Computed values

trigonal In₃Al₃N₄As₂ [P3m1], biaxial ε_∥ = -0.75%, (0001) plane by MACE-MPA-0 (machine-learned potential) → total energy per atom referenced to zero strain 0.978 meV/atom, average in-plane stress (σ_xx + σ_yy)/2 (tensile > 0) -1.236 GPa
monoclinic SiSn [Pm] by DFT-LDA → ΔE_f 0.15 eV per atom
rhombohedral PbCdSSe [R3m], biaxial ε_∥ = -1.5%, (0001) plane by PBE0 → theoretical energy gap 1.61 eV
γ-germanium nitride [Fd3̄m] by r2SCAN meta-GGA (remark: doubtful: it includes the strain energy of another functional's geometry) → ΔE_f -0.09 eV per atom; vs experiment: Ge3N4 (phase not stated): formation enthalpy -15.7 kcal/mol (298 K)
MnSb₂F₁₂, free-standing 2D crystal, +1.5% in-plane uniaxial strain perpendicular to the shortest lattice vector, other dimensions fixed by r2SCAN meta-GGA → maximum spin magnetic moment on a single atom 4.262 μ_B, total energy per atom referenced to zero strain 0.376 meV/atom, uniaxial stress (tension positive) 0.480 N/m
cubic ZrNi₂ [Fd3̄m], under an applied pressure of 1.5 GPa by DFT (PBEsol) → average volume per atom 13.4 A^3/atom; vs experiment: ZrNi2 (Fd-3m) at ambient pressure: volume 13.78 Å³/atom (diffraction)
CsCl-type MgPd by r2SCAN+rVV10 → average volume per atom 15.5 A^3/atom; vs experiment: volume 15.78 Å³/atom (diffraction)
orthorhombic GaB₇N₈ [Imm2] by MACE-MPA-0 (machine-learned potential) (remark: doubtful: it includes the strain energy of another functional's geometry) → ΔE_f -0.93 eV per atom
monoclinic AuH₄BiO₄ [P2/m] by DFT (PBE) → theoretical minimum direct band gap 2.636 eV
monoclinic protactinium oxytribromide (PaOBr₃) [C2/m], shear strain of +2.4% between the [100] and [010] directions by r2SCAN+D3(BJ) → mean nearest-neighbor separation 2.525 angstrom, min. Pa–1NN distance 2.181 angstrom, maximum distance from Pa to its first-shell neighbors 2.325 angstrom
rhombohedral Co₃PdSi₄ [R3], +0.5% [0001] uniaxial strain by DFT (PBE) → average volume per atom 11.7 A^3/atom
rhombohedral HfZrCN [R3m], (0001) in-plane biaxial strain of +2%, no out-of-plane cell relaxation by DFT (PBE) → theoretical energy gap 0.00 eV